Calculated properties

crystal  space group  method  result  experiment
cubic Ir3Ge7  Im-3m, no. 229  DFT (r2SCAN)  net magnetic moment μ 0.00 μB per atom  -
cubic Ga32IrAs7P24  P-43m, no. 215  r²SCANh  heat of formation -0.49 eV/atom  -
triclinic CsSe3S3  P-1, no. 2  r²SCAN+rVV10  mean atomic volume 30.6 Å³ per atom  -
lithium niobate-type magnesium titanium trioxide  -  DFT (r2SCAN)  bulk modulus B 176 GPa  MgTiO3 (R-3): bulk modulus = 161 GPa (single crystal, high-pressure single-crystal X-ray diffraction)